Computed values

Ba2Ca2MnF10 (C2/m) was studied in PBE+U, where its maximum site-projected spin moment equals 4.670 μB.
Within r²SCAN, cadmium diarsenide (I4122) is found to have a length of lattice vector a of 8.053 Å, a unit cell dimension c of 4.711 Å, a ρ of 5.703 g/cc and an average distance from each atom to its closest neighbor of 2.537 Å. Experiment gives CdAs2 (I4122) a = 7.95, c = 4.67 Å (powder, X-ray diffraction) and a density of 5.8 g/cm³ (tetragonal).
KHgCl3 (Pm-3m) (pressure: 2 GPa) was studied in r²SCAN, where its electronic density of states near the Fermi level (within about 0.2 eV) equals 0.037 states/eV per atom.
Pb4P (I4/mmm) was studied in PET-MAD-S 1.6 (machine-learned potential), where its enthalpy of formation equals 0.12 eV per atom.
Within GGA-PBEsol, CdPtH6 (R-3) (pressure: 1.5 GPa) is found to have a conduction-band effective mass of 0.38 m0.
Within GGA-PBEsol, GaAl2P3 (P3m1) (in the unit cell of GaAl2As3) is found to have an average distance from each atom to its closest neighbor of 2.456 Å and a mean bond length between the P site and its 4 nearest neighbours of 2.457 Å.
Pb3ZrTi2O9 (P4mm) (-0.5% uniaxial strain along [001]) was studied in DFT-LDA, where its hole eff. mass (directional harmonic avg.) equals 0.481 m0.
A free-standing 2D crystal of Ge2SSe (+4% uniaxial strain along the shortest lattice vector) was studied in HSE, where its theoretical energy band gap equals 1.35 eV.
MnFe2Pd4Pt5 (Pmm2) (in the unit cell of MnFe2Pd4Ni5) was studied in vdW-DF-C09, where its net magnetization equals 1.00 Bohr magnetons per atom.
Within GGA-PBEsol, Li3Cd (Fm-3m) is found to have a bulk modulus B of 25 GPa.
Within r²SCAN, a free-standing 2D crystal of ReTeSe is found to have an electronic density of states near the Fermi level (within about 0.2 eV) of 0.763 states/eV per atom and an average in-plane Young's modulus Y_2D of 88.30 N/m.
Within GGA-PBE, AlSb (F-43m) (remark: doubtful) is found to have a conduction-band effective mass of 0.31 m0. In the lab, it shows an electron mass of 0.3 m_e (optical).
KGdIr2Se6 (P4/mmm) (under biaxial strain of +2.4% in the (001) plane) was studied in GGA-PBE, where its (001) out-of-plane strain equals -2.155 %.
Within r²SCAN, RuCoSi2 (P21) (under biaxial strain of -4.5% in the (001) plane) is found to have an electronic density of states near the Fermi level (within about 0.2 eV) of 0.632 states/eV per atom.
Within r²SCAN, PtMoSe2Te2 (P3m1) (remark: doubtful: it includes the strain energy of another functional's geometry) is found to have an enthalpy of formation of -0.19 eV per atom.
α-chromium metal was studied in GGA-PBEsol, where its C44 equals 102.6 GPa. Measurements on Cr (Im-3m) find a C44 of 99 GPa (bcc, 298 K).
Within optB88-vdW, hafnium ditelluride (P63mc) is found to have a C33 of 33.37 GPa, a C44 of 7.39 GPa and a ν_VRH of 0.252.
CoNiSb6 (C2/m) (under biaxial strain of +2% in the (001) plane) was studied in GGA-PBE, where its theoretical energy band gap equals 0.00 eV.
zinc telluride (under biaxial strain of +0.75% in the (001) plane) was studied in HSE06@PBE, where its theoretical minimum direct energy gap equals 2.123 eV. Experiment gives unstrained ZnTe (F-43m) a band gap of 2.39 eV (2 K).
K2TaSbO6 (Fm-3m) was studied in MACE-MPA-0 (machine-learned potential) (remark: without LO-TO splitting), where its ω_max(Γ) equals 810 cm⁻¹.
TiMoRu3Co3 (P4mm) was studied in MACE-MPA-0 (machine-learned potential), where its C44 equals 135.4 GPa, its ν_VRH equals 0.309, its longitudinal sound velocity v_l (polycrystalline) equals 6.045 km s⁻¹, its transverse elastic wave velocity in the polycrystal equals 3.178 km s⁻¹ and its Debye temperature from elastic wave velocities equals 449.0 K.
δ-cesium lead triiodide (Pnma) ([001]–[010] shear strain: +3.6%) was studied in SevenNet-l3i5 (machine-learned potential), where its E_strain equals 0.777 meV per atom and its shear stress σ_s equals 0.143 GPa.
Within HSE, Mn2SSe (C2/m) (+0.8% uniaxial strain parallel to [001]) is found to have a maximum site-projected spin moment of 4.390 μB.
V3Fe3Co2 (P-4m2) was studied in GGA-PBEsol, where its enthalpy of formation equals -0.10 eV per atom.
Within DFT-LDA, PbFCl-type SrFBr is found to have an average volume per atom of 20.3 Å3/atom.
ZrSi3O8 (C2/m) was studied in r²SCAN, where its average volume per atom equals 8.9 Å3/atom.
Within GFN1-xTB (tight binding), rhombohedral Bi2Se3 (R-3m) (+1.6% biaxial strain in the (0001) plane) is found to have a frequency of the lowest Γ-point optical mode (negative values denote imaginary frequencies) of 41.14 cm⁻¹.
Al2TaNbO8 (Cm) was studied in HSE06@PBE, where its theoretical energy band gap equals 5.67 eV.
Within GGA-PBE, In2PAs (R3m) is found to have a bulk modulus B of 54 GPa.
ZrMoN2 (P-3m1) was studied in GGA-PBEsol, where its C33 equals 713.7 GPa, its C44 equals 234.5 GPa, its ν_VRH equals 0.238, its longitudinal sound velocity v_l (polycrystalline) equals 8.246 km s⁻¹, its transverse elastic wave velocity in the polycrystal equals 4.834 km s⁻¹ and its Debye temperature from elastic wave velocities equals 721.0 K.
ZnSnAsSb (R3m) (+2% uniaxial strain parallel to [1-100]) was studied in GGA-PBEsol (remark: doubtful), where its electronic density of states near the Fermi level (within about 0.2 eV) equals 0.054 states/eV per atom.
Mn2AuZn (P4/mmm) was studied in GGA-PBE (remark: not the ground state), where its average volume per atom equals 15.4 Å3/atom.